C5H11Cl2NO2PtS (P1)
functional: r2SCAN+rVV10
average volume per atom: 10.7 Å³/atom
experiment: volume 11.08 Å³/atom (130 K, diffraction)

Sc₄Rh₂CuAg (R3̄m)
functional: r2SCAN
bare Drude plasma energy: 5.35 eV
lowest plasmon excitation energy: 12.39 eV
Q_LSP (−ε′/ε″) at 633 nm: 0.18
percentage of solar radiation absorbed by an opaque slab: 41 %
T_lum (film thickness 10 nm): 46 %
width of the energy range where the principal components of Re ε differ in sign: 0.00 eV

LaAlMoO6 (P312)
functional: r2SCAN
stiffness coefficient c11: 276 GPa
stiffness coefficient c12: 133 GPa
stiffness coefficient c13: 96.2 GPa
stiffness coefficient c33: 188 GPa
stiffness coefficient c44: 50.9 GPa
stiffness coefficient c15: -30.2 GPa

LaAg₂Zn₉ (R3̄m)
functional: r2SCAN
colour parameter L*: 86
colour parameter a*: -2
CIELAB yellow-blue coordinate b*: 1
C*ab: 2

La₇BiBr₁₂ (R3̄m)
functional: r2SCAN+rVV10
N(EF) with SOC: 0.25 per eV per atom

RbP₄N₇ (Pnma)
functional: r2SCAN
hole mass along the b-axis: 0.87 m0
effective mass of holes in the c direction: 3.4 m0

Rb₃SF (P4/mbm)
functional: r2SCAN+rVV10 shifted to the HSE06 gap
optical absorption edge at 1 μm⁻¹ (direct transitions only): 3.28 eV
computed excess of the optical onset over the energy gap: 0.04 eV
optical absorption edge at 10 μm⁻¹ (direct transitions only): 4.44 eV
direct-transition absorption coefficient α(589 nm): 0.00 per μm
ideal solar cell efficiency for a 0.5 μm thick absorber with direct absorption only: 2.3 %

La₂Pd₄GaSb₃ (P4̄m2)
functional: r2SCAN
number of 4s electrons per gallium atom in filled states: 1.3
Ga 4s-band center vs. EF (occupied states): -6.34 eV
number of 4p electrons per gallium atom in filled states: 2.1
Ga 4p-band center vs. EF (occupied states): -2.93 eV
number of 5s electrons per antimony atom in filled states: 1.5
Sb 5s-band center vs. EF (occupied states): -10.09 eV

ScMg₂Au (F4̄3m)
functional: r2SCAN
plasma frequency ωp: 3.31 eV
root mean square (RMS) electron velocity on the Fermi surface: 4.40 ×10⁵ m/s
bulk resistivity × electron mean free path: 21.6 ×10⁻¹⁶ Ω m²

KMgNpTe3 (P21/m)
functional: HSE06
computed minimum vertical gap between the valence and conduction bands: 1.96 eV

YTaFe₄ (F4̄3m)
functional: r2SCAN
mean Y Bader volume: 13.5 Å^3
mean Ta Bader volume: 18.4 Å^3
mean Fe Bader volume: 14.5 Å^3

C₁₈H₁₉NO (P1̄)
functional: r2SCAN+rVV10 shifted to the HSE06 gap
optical absorption edge at 1 μm⁻¹ (direct transitions only): 4.19 eV
computed excess of the optical onset over the energy gap: 0.10 eV
optical absorption edge at 10 μm⁻¹ (direct transitions only): 4.24 eV
direct-transition absorption coefficient α(589 nm): 0.00 per μm
ideal solar cell efficiency for a 0.5 μm thick absorber with direct absorption only: 0.0 %